Computed values

## CdGeCl6 (R3), 2D slab, 2-layer-thick film
r²SCAN+rVV10 results
remark: doubtful
ionization potential (IP): 8.11 eV

## L12 Ni3Fe, (111) face, 8.2 Å thick film
vdW-DF-cx results
remark: doubtful: it includes the strain energy of another functional's geometry
γ_surf: 2.84 J m-2

## SnSSe (P21/m), sheet, 1 layer
PBE+D3 results
electron affinity: 5.51 eV

## ordered In0.5Al0.5P0.5Sb0.5 (R3m), (11-20) face, 10.8 Å thick film
HSE06@PBE results
ionization potential (IP): 5.33 eV

## Ir2NiSi6 (I4/mmm), (100) surface, 7.9 Å film
PBEsol results
remark: doubtful
DOS near EF (about ±0.2 eV): 0.322 states/eV per atom

## beta-GaS (P6_3/mmc)
PET-OMAD-S+D3(BJ) (machine-learned potential) results
average volume per atom: 20.2 Å3/atom
lab value: volume 21.57 Å³/atom (diffraction)

## Ti2GaAs3 (P-6m2)
r2SCAN results
lattice parameter a: 3.621 Å
length of lattice vector c: 10.27 Å

## PdPb4 (Ccce), (110) face, 5.9 Å thick film
PET-MAD-S 1.6 (machine-learned potential) results
γ_surf: 0.31 J m-2

## Pb2SbAs3O12 (P312)
LDA results
CBM effective mass: 0.37 mₑ

## Sn3CSi8 (Cm)
PBEsol results
remark: doubtful: the gap is so narrow that the bands may be inverted
reciprocal of the direction-averaged inverse hole effective mass: 0.264 mₑ

## IrO2 (P42/mnm)
SevenNet-0 (machine-learned potential) results
average volume per atom: 11.0 Å3/atom
lab value: volume 10.68 Å³/atom (diffraction)

## Si, (111) face, H-passivated thin film, t = 9.4 Å
WC results
electron affinity: 3.59 eV